Calculated properties

1. Pt3Al2 [P63/mmc]: vdW-DF2 (remark: doubtful: it includes the strain energy of another functional's geometry) enthalpy of formation -0.79 eV atom⁻¹
2. Hf₃Au₂CuAl₃ [P-62m]: optPBE-vdW (remark: doubtful: it includes the strain energy of another functional's geometry) enthalpy of formation -0.49 eV atom⁻¹
3. thortveitite-type indium disilicate: DFT-HSE06 (remark: doubtful: it includes the strain energy of another functional's geometry) enthalpy of formation -2.40 eV atom⁻¹
4. RbVN₂ [Fd-3m]: AM05 enthalpy of formation -0.76 eV atom⁻¹
5. Sc₆GeTe₂S₃ [C2]: r²SCAN+SOC (remark: doubtful: it includes the strain energy of another functional's geometry) enthalpy of formation -1.63 eV atom⁻¹
6. Ti6CoCu5 [Cmm2]: DFT-PBEsol enthalpy of formation -0.15 eV atom⁻¹
7. HfTiMoNi [P4mm]: rev-vdW-DF2 (remark: doubtful: it includes the strain energy of another functional's geometry) enthalpy of formation -0.28 eV atom⁻¹
8. LuMn₂C₂ [Fddd]: DFT (LDA) (remark: doubtful: it includes the strain energy of another functional's geometry) enthalpy of formation -0.40 eV atom⁻¹
9. Ni₅Cu₄ [I4/mmm]: DFT-HSE06 (remark: doubtful: it includes the strain energy of another functional's geometry) enthalpy of formation 0.07 eV atom⁻¹
10. BaLaAu₂Zn₂ [P-3m1]: MACE-MPA-0 (machine-learned potential) enthalpy of formation -0.62 eV atom⁻¹
11. Mg₄In₃ [P6₃/m]: DFT-HSE06 (remark: doubtful: it includes the strain energy of another functional's geometry) enthalpy of formation -0.08 eV atom⁻¹
12. antimony selenoiodide [Pnma]: r²SCAN+rVV10 (remark: doubtful: it includes the strain energy of another functional's geometry) enthalpy of formation -0.50 eV atom⁻¹ [experiment: formation enthalpy = -77.31 kJ/mol (powder, 298 K, electromotive force)]
13. MgSbSe₂I [C2/m]: r²SCAN+D3(BJ)-ATM+SOC (remark: doubtful: it includes the strain energy of another functional's geometry) enthalpy of formation -0.88 eV atom⁻¹
14. CdTaNbO₆ [Cm]: DFT-PBEsol enthalpy of formation -2.48 eV atom⁻¹
15. CaMg₃C₆ [Pm]: DFT-HSE06 enthalpy of formation 0.08 eV atom⁻¹
16. Fe₅Co₇ [P3m1]: SevenNet-l3i5 (machine-learned potential) enthalpy of formation 0.00 eV atom⁻¹
17. Hg₈Zn₄Se₆Te₃S₃ [Cm]: DFT-PBEsol enthalpy of formation -0.29 eV atom⁻¹
18. Cu4Si2TeSe5 [P1]: DFT-PBEsol enthalpy of formation -0.23 eV atom⁻¹
19. Sn₄Ge₄SeSTe₆ [Cm]: DFT (LDA) (remark: doubtful: it includes the strain energy of another functional's geometry) enthalpy of formation -0.20 eV atom⁻¹
20. Sc₈MnFeCu₆ [Fmmm]: DFT-r2SCAN enthalpy of formation -0.20 eV atom⁻¹
21. YAgOSe [R-3m]: DFT (LDA) (remark: doubtful: it includes the strain energy of another functional's geometry) enthalpy of formation -2.09 eV atom⁻¹
22. Hf2AsP [R3m]: PET-OMAD-S (machine-learned potential) enthalpy of formation -1.22 eV atom⁻¹
23. Cu₄Ga₃AlO₈ [P-3m1]: DFT (LDA) (remark: doubtful: it includes the strain energy of another functional's geometry) enthalpy of formation -1.82 eV atom⁻¹
24. TiSiC₂ [Pmc2₁]: SCAN (remark: doubtful: it includes the strain energy of another functional's geometry) enthalpy of formation -0.25 eV atom⁻¹